BiInAsSb (space group R3m, rhombohedral)
functional: MACE-MPA-0 (machine-learned potential)
elastic stiffness constant C44: 26.62 GPa
polycrystalline Poisson's ratio ν (Hill average): 0.374
polycrystalline longitudinal elastic wave velocity v_l: 2.779 km s⁻¹
shear sound speed (polycrystalline): 1.245 km s⁻¹
Debye temperature derived from elastic moduli: 137.2 K

ordered Ga0.5Al0.5P (space group R3m, rhombohedral), at 1.5 gigapascals
functional: PBEsol
remark: doubtful: the k-points may have missed a band edge, or a crossing of bands
CBM effective mass: 0.39 mₑ

BAs (space group P63/mmc, hexagonal)
functional: GFN1-xTB (tight binding)
remark: doubtful: it relaxed to a cell whose proportions differ from the given one's by over 8%
volume: 11.5 A^3/atom
experiment: BAs (F-43m): volume = 13.63 Å³/atom (diffraction)

ZnSiAsSb (space group R3m, rhombohedral)
functional: PBE+rVV10L
mean density of states in a window of roughly ±0.2 eV centred on E_F: 0.345 states/eV per atom
average electron speed at the Fermi level: 4.355 10⁵ m/s

LiCu4PAs2 (space group P4/mmm, tetragonal), at 4 gigapascals
functional: PET-OMAD-S (machine-learned potential)
volume: 17.5 A^3/atom

ordered Ge0.5625Si0.4375 (space group Pm, monoclinic)
functional: CHGNet 0.3.0 (machine-learned potential)
volume: 22.3 A^3/atom

SnS2, isolated sheet
functional: r2SCAN+D3(BJ)
lowest zone-center optical phonon frequency (negative if imaginary): 200.1 cm^-1

CaSrHf2O6 (space group Pmm2)
functional: PBE
E_form: -3.26 eV per atom

LaYO3 (space group P3m1, trigonal), (0001) plane strained biaxially by +1%
functional: PBE0@PBE
computed lowest direct bandgap: 6.998 eV

Nd5Co2As (space group I4/mcm)
functional: PBE
unit cell dimension a: 7.799 angstrom
c-axis lattice parameter: 13.15 angstrom

Hf3AlC (space group Pm-3m, cubic)
functional: PBEsol
mean density of states in a window of roughly ±0.2 eV centred on E_F: 0.481 states/eV per atom
G_H: 82.17 GPa
VRH Young's modulus: 210.4 GPa
elastic stiffness constant C11: 315.0 GPa
elastic stiffness constant C12: 81.54 GPa
elastic stiffness constant C44: 64.76 GPa

Al2PCl (space group R-3m, rhombohedral), using the In2PCl cell parameters
functional: r2SCAN
mean density of states in a window of roughly ±0.2 eV centred on E_F: 0.302 states/eV per atom

ZrSSe (space group C2/m, monoclinic), +1.5% [010] uniaxial strain
functional: PET-OMat-S+D3(BJ) (machine-learned potential)
remark: without LO-TO splitting
top zone-centre optical mode: 310 cm^-1

Nb2TiWO8 (space group Cm, monoclinic), at 6 gigapascals
functional: PET-OMat-S (machine-learned potential)
volume: 13.2 A^3/atom

CsLuC2O6 (space group C2/c, monoclinic), uniaxial ε_[100] = +2%, ε_⊥ = 0
functional: PBEsol
CBM effective mass: 1.05 mₑ

Al2S3 (space group R-3c, rhombohedral), (0001) in-plane biaxial strain of +3%, no out-of-plane cell relaxation
functional: SevenNet-l3i5 (machine-learned potential)
remark: without LO-TO splitting
top zone-centre optical mode: 389 cm^-1